{"formula": "PdAs2O6", "sg": "P-31m", "xc": "r²SCAN", "largest atom-resolved magnetic moment [Bohr magnetons]": 1.37, "experimental value": "ordered moment 1.92 μB (for Pd, at 5 K, by neutron diffraction, on a powder)"}
{"formula": "K2PtS2", "sg": "Immm, No. 71", "xc": "PBE", "ΔH_f [eV atom⁻¹]": -0.95}